DFT results

We ran PBEsol on barium titanium germanate in Cmm2 and found that its electronic permittivity is 3.55.

We ran r2SCAN+D3 on rhombohedral cesium tribromogermanate and found that its lattice constant a is 7.857 Å and its lattice constant c is 9.918 Å. In experiments on CsGeBr3 (R3m), a = 7.899, c = 9.998 Å (powder X-ray diffraction).

When PtGd in Pnma is calculated with HSE06+D3, the lattice constant a is 6.912 Å, the lattice constant b is 4.500 Å and the lattice constant c is 5.511 Å. In experiments on it, a = 7.088, b = 4.499, c = 5.591 Å (polycrystal, diffraction, on the paper's own axes).

When yttrium gallium garnet (YGG) is calculated with B3LYP, the volume is 11.9 Å³/atom. Measurements on it find a volume of 11.55 Å³/atom (diffraction).

When SnAg$_{2}$BaS$_{4}$ in I222 is calculated with LAK, the lattice constant a is 7.007 Å, the lattice constant b is 7.341 Å and the lattice constant c is 8.315 Å. In experiments on SnAg2BaS4 (I222), a = 6.885, b = 7.122, c = 8.136 Å (single crystal, single-crystal X-ray diffraction, on the paper's own axes).

We ran SCAN on β-Pt$_{3}$Nb and found that its lattice constant a is 4.871 Å, its lattice constant b is 5.523 Å, its lattice constant c is 9.288 Å and its cell angle β is 100.84 degrees. Experimentally, it has b = 5.537 Å (on the paper's own axes).

When 211 MAX phase chromium aluminium carbide is calculated with HSE06+D3, the isotropic shear modulus is 123 GPa, the isotropic Young's modulus is 278 GPa, the isotropic Poisson's ratio is 0.127, the elastic constant C11 is 278 GPa, the elastic constant C12 is 32.6 GPa and the elastic constant C13 is 46.5 GPa. Experiment gives Cr2AlC (P63/mmc) a shear modulus of 121 GPa (ceramic), a Young's modulus of 282 GPa (polycrystal, parallel to compaction direction, sample density 4.94 g/cm3) and a Poisson's ratio of 0.2.

When Bi$_{2}$Cs$_{3}$I$_{6}$Cl$_{3}$ in P$\bar{3}$m1 is calculated with PBE0, the calculated band gap is 3.51 eV. Experiment gives it an optical gap of 2.07 eV.

When A15 PbNb$_{3}$ is calculated with PBE+D3, the net magnetic moment is 0.00 μB/atom.

We ran r2SCAN on calcium gadolinium oxoborate in Cm and found that its formation energy is -3.22 eV/atom.

When aluminium triiodide in P2$_{1}$/c is calculated with HSE06+D3, the volume is 38.7 Å³/atom. In experiments on it, the volume is 41.17 Å³/atom (diffraction).

We ran HSE06 on Nb$_{2}$K$_{4}$S$_{11}$ in Pca2$_{1}$ and found that its calculated least direct gap is 2.33 eV.

We ran MS2 on skutterudite cobalt triantimonide and found that its longitudinal speed of sound is 4.83 km/s, its transverse speed of sound is 2.90 km/s and its Debye temperature is 335 K. In the lab, CoSb3 (Im-3) shows a longitudinal speed of sound of 4.65 km/s (skutterudite, 298 K, 95% dense), a transverse speed of sound of 2.8 km/s (skutterudite, 298 K, 95% dense) and a Debye temperature of 307 K (from the speed of sound).

When NiSc in Pm$\bar{3}$m is calculated with LAK, the volume is 16.2 Å³/atom. As measured, it has a volume of 15.94 Å³/atom (diffraction).

We ran MS2 on Ag$_{8}$GeS$_{6}$ in Pna2$_{1}$ (remark: it relaxed far from the starting structure) and found that its volume is 19.7 Å³/atom. Experimentally, it has a volume of 19.99 Å³/atom (diffraction).

When HgBaS$_{2}$ in Pmc2$_{1}$ is calculated with r2SCANh, the volume is 28.4 Å³/atom. Experimentally, HgBaS2 (Pmc21) has a volume of 27.86 Å³/atom (296 K, diffraction).

When chalcopyrite copper indium selenide in I$\bar{4}$2d is calculated with optB86b-vdW, the lattice constant a is 5.824 Å and the lattice constant c is 11.726 Å. In experiments on it, a = 5.784, c = 11.622 Å (300 K, powder X-ray diffraction).

We ran PBE+D3 on spinel CdEr$_{2}$S$_{4}$ and found that its formation energy is -1.73 eV/atom.

When Al$_{4}$BaSe$_{7}$ in Pc is calculated with B3LYP, the lattice constant a is 7.789 Å, the lattice constant b is 6.729 Å, the lattice constant c is 15.221 Å and the cell angle β is 120.62 degrees.

We ran HSE06 on CsGdHgSe3 in Cmcm (on the r2SCAN+rVV10 structure) and found that its calculated band gap is 2.35 eV. In experiments on it, the band gap is 2.53 eV (orthorhombic, single crystal, (001) face).

When In$_{2}$Zn$_{2}$S$_{5}$ in R3m is calculated with HSE06, the volume is 22.3 Å³/atom. Measurements on it find a volume of 22.00 Å³/atom (diffraction).

We ran LAK on CaC2-type LuC2 in I4/mmm and found that its formation energy is -0.18 eV/atom. Measurements on LuC2 (I4/mmm) find a formation enthalpy of -117 kJ/mol (298 K).

We ran r2SCAN+rVV10 on K2O2 in Cmce and found that its formation energy is -1.23 eV/atom. In experiments on it, the formation enthalpy is -494.8 kJ/mol (298 K, Kubaschewski thermochemical tables).

When alpha-ThSi2-type lanthanum disilicide is calculated with optB88-vdW, the volume is 22.0 Å³/atom.

When manganese distannide in I4/mcm is calculated with MACE-MPA-0 (a learned potential that was trained on PBE), at its own relaxed structure and not DFT's, the volume is 20.2 Å³/atom. In the lab, MnSn2 (I4/mcm) shows a volume of 19.94 Å³/atom (157 K, diffraction).

We ran PBE+D3 on BiO(IO3) in Pca21 and found that its formation energy is -0.82 eV/atom.

We ran DD-r2SCANH with spin-orbit coupling on calcium zinc oxysulfide in P6$_{3}$mc (based on the r2SCAN crystal structure) and found that its calculated band gap is 4.90 eV. Measurements on CaZnOS (P63mc) find a band gap of 4.27 eV (powder, diffuse reflectance).

When yttrium iron garnet (Y$_{3}$Fe$_{5}$O$_{12}$) (after r2SCAN+U structural relaxation) is calculated with r2SCAN+U with independent particles and r2SCAN+U's gap, at 589 nm, the refractive index is 2.34 and the birefringence is 0.000. Experiment gives it a refractive index of 2.19 (garnet, single crystal, at 1550 nm).

When cubic Laves phase Co$_{2}$Hf is calculated with HSE06, corrected for spin-orbit coupling, the formation energy is -0.17 eV/atom. Experiment gives it a formation enthalpy of -118.2 kJ/mol (298 K, direct synthesis calorimetry).

We ran vdW-DF2 on AgYbGe in P$\bar{6}$2m and found that its net magnetic moment is 0.00 μB/atom.

When monazite-type strontium chromate(VI) is calculated with HSEsol, the volume is 13.9 Å³/atom. Experimentally, it has a volume of 14.26 Å³/atom (diffraction).

When molybdenum(III) sulfide in P2$_{1}$/m is calculated with PBE+D3, the spin moment of Mo is 0.00 μB.